r2SCAN meta-GGA run on In2Ta4O11 (R-3c), (01-12)-oriented surface finished: γ_surf = 0.8 J/m^2
r2SCAN+rVV10 run on RhAsSe (Pbca) finished: net spin moment = 0.0 μB/atom
HSE06 hybrid DFT run on NaLi2Ba4AgB4S12 (Pc) finished: net spin moment = 0.0 μB/atom
r2SCAN meta-GGA run on RbBaSb (Pnma), (1 0 1)-oriented surface finished: γ_surf = 0.3 J/m^2
r2SCAN meta-GGA run on Fe2Ni (Cmcm) finished: bulk elastic modulus = 185 GPa [measured: Fe2Ni (alloy, Fm-3m): bulk modulus 101.6 GPa (298 K, adiabatic)]
HSE06 hybrid DFT run on ZnGaAlS4 (I-4) finished: calculated energy band gap = 4.1 eV
phonons alone in PBEsol, with the spins held in order, at 300 K run on NiCr4Te4 (P-43m) finished: electron-phonon resistivity ρe-ph at room temperature = 35.14 micro-ohm cm, phonon-limited electron MFP at room temperature = 6.7 nm
r2SCAN+rVV10 run on Hg(IO3)2 (P21/c) finished: atomic volume = 15 Å^3/atom [measured: Hg(IO3)2 (P21): volume 15.78 Å³/atom (diffraction)]